Computed values

compound & symmetry & case & method & remark & volume per atom [Å³ per atom] & expt. \\
\hline
layered hexagonal aluminum nitride & P6_3/mmc, No. 194 & uniaxially strained by -1.2% along [0001] & GGA-PBE & - & 9.9 & unstrained AlN (P63mc): volume 10.43 Å³/atom (diffraction) \\
lutetium scandium nitride LuSc2N3 & P-3m1, No. 164 & - & PET-OMat-S (machine-learned potential) & - & 12.2 & - \\
lead silicide PbSi9 & I-4, No. 82 & - & GFN1-xTB (tight binding) & - & 23.5 & - \\
RuCo5Cu intermetallic & P-6m2, No. 187 & - & SevenNet-l3i5 (machine-learned potential) & - & 11.7 & - \\
Ir3In intermetallic & Pm-3m, No. 221 & - & r²SCAN & - & 15.5 & - \\
strontium niobium ruthenium oxide Sr3NbRu2O9 & Cmmm, No. 65 & +2% equibiaxial strain in (001) & MACE-MPA-0 (machine-learned potential) & - & 13.3 & - \\
tantalum niobium carbide TaNbC2 & P4/mmm, No. 123 & - & PET-OMAD-S (machine-learned potential) & - & 11.0 & - \\
titanium dioxide (TiO2) & P3_121, No. 152 & uniaxially strained by +0.8% along [1-100] & GGA-PBEsol & - & 19.7 & unstrained TiO2 (P42/mnm): volume 10.41 Å³/atom (diffraction) \\
rock-salt sodium bromide & - & - & PET-OMAD-S (machine-learned potential) & - & 26.1 & volume 26.64 Å³/atom (diffraction) \\
strontium hydride (SrH2) & Fm-3m, No. 225 & - & GGA-PBE & - & 16.8 & SrH2 (Pnma): volume 14.93 Å³/atom (293 K, diffraction) \\
Ru7Co & P4/mmm & +0.8% uniaxial strain along [001] & SevenNet-l3i5 (machine-learned potential) & - & 13.6 & - \\
strontium lead titanium oxide SrPbTi2O6 & P4/mmm, No. 123 & - & GGA-PBE & - & 12.3 & - \\
GaAgSeTe & P3m1, No. 156 & - & PET-OMat-S (machine-learned potential) & - & 23.4 & - \\
IrNi7Si8 & Cm & - & PET-OMat-S (machine-learned potential) & - & 12.5 & - \\
In3PAs2 & P3m1 & +1.5% biaxial strain in the (0001) plane & GGA-PBE & - & 28.9 & - \\
ZrTaCSi & R3m & - & GGA-PBE & - & 15.1 & - \\
ZrNbMn & Imma & -1.6% uniaxial strain along [001] & GGA-PBE & - & 17.2 & - \\
hexagonal Na3Sb & P63/mmc & - & r²SCAN & - & 29.0 & volume 29.48 Å³/atom (diffraction) \\
yttrium indium aluminum oxide YIn2AlO6 & R3, No. 146 & uniaxially strained by -0.8% along [0001] & MACE-MPA-0+D3(BJ) (machine-learned potential) & - & 12.1 & - \\
lanthanum potassium oxide LaKO2 & P6_3/mmc, No. 194 & external pressure of 1.5 GPa & GGA-PBEsol & - & 21.4 & LaKO2 (R-3m) at ambient pressure: volume 18.49 Å³/atom (diffraction) \\
titanium niobium oxide TiNbO4 & I-4m2, No. 119 & uniaxially strained by +1.5% along [001] & MACE-MPA-0 (machine-learned potential) & - & 12.6 & - \\
scandium indium aluminum nitride Sc4InAl2N7 & R3m, No. 160 & uniaxially strained by +1.5% along [1-100] & GGA-PBE & - & 11.0 & - \\
6H-cadmium iodide & P3m1, No. 156 & - & SevenNet-l3i5+D3(BJ) (machine-learned potential) & - & 35.5 & CdI2 (R-3m): volume 35.47 Å³/atom (diffraction) \\
arsenic pentafluoride (AsF5) & I4/m, No. 87 & -0.5% equibiaxial strain in (001) & rev-vdW-DF2 & doubtful & 13.3 & unstrained AsF5 (P63/mmc): volume 15.42 Å³/atom (diffraction) \\
La4N2O3 & P-6m2 & - & PET-OMat-S (machine-learned potential) & - & 18.3 & - \\
cobalt platinum nickel silicide Co3PtNiSi5 & P4mm, No. 99 & - & PET-OMat-S (machine-learned potential) & - & 11.6 & - \\
beta-CdH2O2 & - & - & rev-vdW-DF2 & - & 10.0 & CdH2O2 (Cm): volume 9.85 Å³/atom (diffraction) \\
chromium cobalt chloride CrCoCl6 & R3, No. 146 & - & rev-vdW-DF2 & - & 20.8 & - \\
sodium chloride (NaCl) & - & external pressure of 1 GPa & SCAN & - & 21.0 & NaCl (Fm-3m) at ambient pressure: volume 22.42 Å³/atom (295 K, diffraction) \\
B1 chromium nitride & - & - & GGA-PBE & not the ground state & 8.9 & volume 8.92 Å³/atom (diffraction) \\
bismuth arsenide (BiAs) & R3m, No. 160 & - & GGA-PBE & - & 28.9 & - \\
magnesium copper oxide MgCuO2 & P4mm, No. 99 & external pressure of 4 GPa & rev-vdW-DF2 & - & 11.9 & - \\